Calculated properties

(010) In₃P₂Sb surface [Imm2, no. 44], 12.9 Å film | PBEsol | computed direct band gap: 0.483 eV
(010) Sc₂YN₃ surface [Immm, no. 71], 4.6 Å film | LDA | computed direct band gap: 0.328 eV
WSSe [P-3m1] | r²SCAN | computed direct band gap: 1.839 eV [experiment: WSSe (alloy, P63/mmc): optical gap 1.77 eV (1 layer, micro-photoluminescence peak)]
InGaN2 [P3m1] | AM05 | computed direct band gap: 0.404 eV [experiment: In0.5Ga0.5N (alloy, wurtzite, P63mc): band gap 1.75 eV (film, 295 K, optical absorption)]
Zn₂CdS₂Se [I4̄m2, no. 119] | PBEsol | computed direct band gap: 1.257 eV
2H epsilon-GaSe | r2SCAN+D3(BJ) | computed direct band gap: 1.258 eV [experiment: smallest direct gap 2.02 eV (2H epsilon layered hexagonal, 300 K, optical absorption)]
(100) ordered In₀.₈Ga₀.₂As surface [Imm2, no. 44], 8.6 Å film | HSE06 | computed direct band gap: 1.424 eV [experiment: In0.8Ga0.2As (alloy, F-43m): band gap 0.51 eV (film, 300 K, direct, epitaxial single crystal on (100) GaAs, n = 1e17 to 1e18 cm-3, electroreflectance)]
skippenite (Bi₂Se₂Te) [R3̄m, no. 166], two-dimensional (2D) nanosheet, 2 layers | PBE+D3(BJ) | computed direct band gap: 0.726 eV [experiment: bulk Bi2Se2Te (alloy, R-3m): band gap 0.25 eV (ARPES at 10-80 K)]
ordered ZnS₀.₅Te₀.₅ [R3m, no. 160] | PBE0@PBE | computed direct band gap: 1.897 eV
(100) Te₂Se surface [C2, no. 5], 14.4 Å film | PBE+D3 | computed direct band gap: 0.591 eV
(100) AgKSb₂S₄ surface [C2, no. 5], 6.8 Å film | r2SCANh | computed direct band gap: 2.444 eV
Hg₂CdTe₃, (010)-oriented slab, about 14 Å thick ({110} on the underlying cubic axes) | HSE06 | computed direct band gap: 1.268 eV